Measurements on Sr (Fm-3m) find a volume of 56.32 Å³/atom (diffraction). According to optB86b-vdW, fcc Sr has a volume of 52.1 Å³ per atom.
In experiments on CsTa3O6(SeO3)2 (P-3m1), the volume is 15.47 Å³/atom (293 K, diffraction). At the revTPSS level, CsTa3O6(SeO3)2 (P-3m1) shows a volume of 16.3 Å³ per atom.
As measured, BaSnS2 (P21/c) has a band gap of 2.4 eV (monoclinic). At the G0W0 from HSE06 level, BaSnS2 (P21/c) (on the r2SCAN+rVV10 structure) shows a calculated least direct gap of 3.07 eV.
Experiment gives ScF3 (Pm-3m) a refractive index of 1.4 (single crystal, refractometry at 589 nm). According to r2SCAN with independent particles and G0W0's gap, at 589 nm, cubic ScF3 (on the r2SCAN structure) has a refractive index of 1.37 and a birefringence of 0.000.
Experimentally, MgB2 (P6/mmm) has a bulk modulus of 142.5 GPa (ceramic, resonant ultrasound spectroscopy). According to revPBE+D3, AlB2-type MgB2 (P6/mmm) has a bulk modulus of 158 GPa.
At the r2SCAN+D4 level, FeV2O4 (Fd-3m) shows an elastic constant C33 of 288 GPa, an elastic constant C44 of 70.9 GPa and an elastic constant C66 of 70.9 GPa.
According to revPBE+D3, colquiriite LiCaAlF6 has a bulk modulus of 66 GPa.
According to optB88-vdW, 211 MAX phase Cr2AlC has an energy of formation of -0.20 eV per atom.
As measured, PbSO4 (Pnma) has a formation enthalpy of -919.94 kJ/mol (anglesite, 298 K). At the vdW-DF2 level, anglesite (PbSO4) (Pnma) shows an energy of formation of -1.49 eV per atom.
Experiment gives RbPb2Br5 (I4/mcm) a = 8.43, c = 14.5 Å (K3_4). At the GGA-PBEsol level, RbPb2Br5 (I4/mcm) shows a lattice constant a of 8.338 Å and a lattice constant c of 14.611 Å.
At the r²SCAN level, Na2W2O7 (Cmce) shows a calculated least direct gap of 4.37 eV.
Experiment gives LuNiC2 (Amm2) a = 3.45, b = 4.479, c = 5.986 Å (295 K, powder X-ray diffraction, on the paper's own axes). According to OFR2, LuNiC2 (Amm2) has a lattice constant a of 3.442 Å, a lattice constant b of 4.457 Å and a lattice constant c of 5.914 Å.